Calculated properties

AlN (aluminium nitride) in No. 216, (110) slab, 13.9 Å thick layer
functional: DFT-r2SCAN
calculated band-gap energy: 3.23 eV
lab value: bulk AlN (zincblende, F-43m): band gap 5.34 eV

GeSiC2 in No. 187
functional: GFN1-xTB (tight binding)
remark: doubtful: it relaxed to a cell whose proportions differ from the given one's by over 8%
calculated band-gap energy: 2.02 eV

TiGeO4 (010) surface in No. 65, 16.3 Å thick layer
functional: BLYP
calculated band-gap energy: 0.98 eV

2H-tantalum disulphide
functional: AM05
calculated band-gap energy: 0.00 eV

Na3In2CoO6 in No. 12
functional: DFT-HSE06
calculated band-gap energy: 4.18 eV

Y4HfTi2SnO14 in C2/m
functional: HSEsol
calculated band-gap energy: 4.62 eV

AlGa3N4 in No. 8
functional: DFT (LDA)
calculated band-gap energy: 2.52 eV
lab value: AlGa3N4 (alloy, P63mc): band gap 3.95 eV (film, 106 nm, 300 K, spectroscopic ellipsometry)

rocksalt silver monochloride (001) surface in No. 225, 10.9 Å thick layer
functional: HSE06@PBE
calculated band-gap energy: 2.55 eV
lab value: bulk AgCl (Fm-3m): band gap 3.25 eV (indirect)

KHS (potassium bisulfide) in No. 11
functional: DFT-HSE06
calculated band-gap energy: 4.57 eV

In5GaP6 in No. 157
functional: HSE06@PBE
calculated band-gap energy: 1.29 eV

SrLaGaO4 (strontium lanthanum gallate) in No. 107
functional: HSE06@PBE
calculated band-gap energy: 5.24 eV

SnO (tin(II) oxide) in No. 31, two-dimensional crystal, 1L nanosheet
functional: DFT (LDA)
calculated band-gap energy: 2.48 eV
lab value: SnO (P4/nmm): optical gap 4.2 eV (nanostructure, 1 layer, electron energy-loss onset)

CSi3 (11-20) surface in No. 156, 11.8 Å thick layer
functional: DFT-r2SCAN
calculated band-gap energy: 0.00 eV

alpha-mercury diiodide, two-dimensional crystal, layer count 2
functional: DFT (LDA)
calculated band-gap energy: 1.39 eV
lab value: bulk HgI2 (P42/nmc): band gap 2.13 eV

SnPtS3Se in No. 6, two-dimensional crystal, 1L nanosheet
functional: DFT (LDA)
calculated band-gap energy: 1.09 eV

Ti2GeSi3 in No. 13
functional: DFT-r2SCAN
calculated band-gap energy: 0.00 eV